Benchmark for RbGd2Ag3Te5 (Cmcm)

Volume. Calculations give 31.72 Å³/atom with PBE+U and 30.42 Å³/atom with r²SCAN+rVV10. Measurements give 30.57 Å³/atom (293 K, diffraction).